{"compound": "orthorhombic RuNbO4", "space_group": "Cmmm", "method": "PBE", "unit-cell parameter a [angstrom]": 6.695, "b lattice parameter [angstrom]": 6.733, "unit-cell edge length c [angstrom]": 3.045, "calculated density [g cm⁻³]": 6.241, "mean nearest-neighbour (NN) spacing [angstrom]": 2.013, "minimum first-shell coordination distance d_min of O [angstrom]": 2.006}
{"compound": "Sb", "system": "2D sheet, strained -1% along both in-plane axes", "method": "PBEsol", "E(ε) − E(0) [meV per atom]": 2.513, "mean in-plane 2D stress (positive = tensile) [N/m]": -0.833}
{"compound": "beta-MoGe2", "space_group": "I4/mmm", "system": "+0.5% (001) biaxial strain", "observed": "unstrained MoGe2 (Pnma): volume 15.65 Å³/atom (diffraction)", "method": "PET-MAD-S 1.6 (machine-learned potential)", "cell volume per atom [Å³ per atom]": 15.1}
{"compound": "orthorhombic Eu2MoB2", "space_group": "Pnma", "method": "PBE+U", "unit-cell parameter a [angstrom]": 7.217, "b lattice parameter [angstrom]": 5.672, "unit-cell edge length c [angstrom]": 10.95}
{"compound": "MgP2ZrS6", "system": "2D sheet, keeping the MgP2TiS6 lattice", "method": "LDA", "DOS at E_F [states/eV per atom]": 0.557}
{"compound": "Si2GeN4", "space_group": "P21/m", "system": "+2% uniaxial strain along [010]", "method": "PBE+D3(BJ)", "effective mass of electrons [m0]": 0.42}
{"compound": "Ga4P3As", "space_group": "Amm2", "system": "+1.5% uniaxial strain along [100]", "method": "PBEsol", "cell volume per atom [Å³ per atom]": 20.9}
{"compound": "CuAu-ordered InGaSb2", "method": "WC", "energy relative to the ordered R3m structure [meV per atom]": -5.812}
{"compound": "orthorhombic Ti2Cl3I3", "space_group": "Amm2", "system": "uniaxial [100] strain of -1%", "method": "PBE+D3(BJ)", "remark": "doubtful", "electronic DOS in a window of about ±0.2 eV centered on the Fermi energy [states/eV per atom]": 0.563, "spin polarisation in the vicinity of the Fermi level [%]": 49.71}
{"compound": "Sb2S3", "system": "2D sheet", "method": "PW91", "computed band gap E_g [eV]": 1.37}
{"compound": "tetragonal MgMnTe2", "space_group": "P-4m2", "method": "SevenNet-0+D3(BJ) (machine-learned potential)", "cell volume per atom [Å³ per atom]": 31.8}
{"compound": "cubic ScN", "observed": "density 4.2 g/cm³, a = 4.5 Å (rock salt)", "method": "PBE", "calculated density [g cm⁻³]": 4.247, "mean nearest-neighbour (NN) spacing [angstrom]": 2.259, "unit-cell parameter a [angstrom]": 4.518, "⟨d⟩ from the N site to its 6 NNs [angstrom]": 2.259}
{"compound": "tetragonal CoNi2Sn6", "space_group": "I4/mmm", "method": "PBE", "remark": "doubtful: it includes the strain energy of another functional's geometry", "E_f [eV/atom]": -0.01}
{"compound": "alpha-MnTe", "system": "(0001)-plane biaxial strain: -3%, cell clamped out of plane", "observed": "unstrained MnTe (NiAs type, P63/mmc): ordered moment 5 μB (for Mn)", "method": "LDA", "mean Fermi speed [10⁵ m/s]": 3.106, "largest on-site spin moment [μB]": 3.891}
{"compound": "rhombohedral AuGaTe2", "space_group": "R-3m", "method": "PBE", "cell volume per atom [Å³ per atom]": 25.0}
{"compound": "tetragonal CdSnMgO3", "space_group": "P4mm", "system": "at 6 gigapascals", "method": "PBE+D3(BJ)", "remark": "doubtful", "effective mass of electrons [m0]": 0.40}